{"formula": "ThGeTe", "sg": "Pnma", "xc": "r2SCAN+rVV10", "V/N [Å3/atom]": 27}
{"formula": "ZrSe3", "sg": "P2_1/m", "xc": "HSE06+D3", "V/N [Å3/atom]": 22, "experimental value": "volume = 23.89 Å³/atom (diffraction)"}
{"formula": "BaCo2Ga4", "sg": "Cmmm", "xc": "DFT (r2SCAN)", "V/N [Å3/atom]": 20}
{"formula": "rock-salt MnO", "xc": "r2SCAN+U", "V/N [Å3/atom]": 11, "experimental value": "volume = 10.99 Å³/atom (diffraction)"}
{"formula": "GdBiS3", "sg": "R3c", "xc": "r2SCAN+rVV10", "V/N [Å3/atom]": 27}
{"formula": "Si2O3(SO4)", "sg": "I-4c2", "xc": "hybrid DFT (HSE06)", "V/N [Å3/atom]": 16}
{"formula": "Mn4O5(OH)3", "sg": "P1", "xc": "r2SCAN+U", "V/N [Å3/atom]": 9}
{"formula": "PbBiO2F", "sg": "P-1", "xc": "DFT (r2SCAN)", "V/N [Å3/atom]": 18}